Computed values

DFT (PBE) predicts that a thin (001)-oriented layer of NiFe (about 9 Å thick ({110} on the underlying cubic axes)) has a vacuum work function of 4.27 eV.
DFT (PBE) predicts that the trigonal Ga2AlAs2Sb (11-20) surface (P3m1) (4.2 Å film) has an E_surf of 0.42 J/m^2.
DFT (PBEsol) predicts that the trigonal PdPtSbSn (11-20) surface (P3m1) (4.1 Å film) has an E_surf of 0.81 J/m^2.
DFT (PBEsol) gives α-ZrSi a DOS near EF (about ±0.4 eV) of 0.310 states/eV per atom.
DFT-LDA gives zircon-type ScAsO4 (I41/amd) a formation energy per atom of -2.49 eV/atom.
DFT (PBEsol) gives Ti on the Zr site (next to 3 N) in trigonal Zr4Al2CN (P-3m1) (1 in 16) a DOS near EF (about ±0.4 eV) of 0.389 states/eV per atom.
HSE03 predicts that a 2D sheet of orthorhombic GeS (1 layer) has an ionization energy of 5.28 eV. Measurements on GeS (orthorhombic layered, Pnma) find an ionisation energy of 5.74 eV (XPS).
PW91 predicts that the cubic ZrCu2Cd (110) surface (Fm-3m) (6.8 Å film) (remark: doubtful: it includes the strain energy of another functional's geometry) has an E_surf of 1.63 J/m^2.
DFT (PBE) gives the orthorhombic HfMoSi (001) surface (Pnma) (8.1 Å film) a calculated band gap of 0.00 eV.
r2SCAN meta-GGA predicts that the trigonal LaY (11-20) surface (P3m1) (7.4 Å film) has an E_surf of 0.93 J/m^2.
DFT-LDA predicts that the tetragonal MnAu4 (110) surface (I4/m) (4.6 Å film) has a DOS near EF (about ±0.2 eV) of 0.323 states/eV per atom, an electron spin polarization in an energy window around EF of -12.18 % and a maximum atom-resolved spin moment of 3.851 μB.
r2SCAN meta-GGA predicts that the trigonal MgHgZn2O4 (11-20) surface (P3m1) (6.7 Å film) (remark: doubtful: it includes the strain energy of another functional's geometry) has an E_surf of 0.84 J/m^2.